First-principles data

formula	space group	system	functional	volume [A^3/atom]	experimental value
rock-salt CaO	Fm-3m	+0.8% uniaxial strain along [110]	rev-vdW-DF2	14.1	unstrained CaO (Fm-3m): volume = 13.92 Å³/atom (298 K, diffraction)
SrZrP₂O₈	P3̄m1	-	DFT-PBEsol	14.0	-
alpha-Zn₂V₂O₇	C2/c	-	DFT-PBEsol	13.2	Zn2V2O7 (C2/m): volume = 12.71 Å³/atom (diffraction)
Sn₂O₃	C2/m	ε_biax = -2% in the (001) plane	DFT (LDA)	14.4	-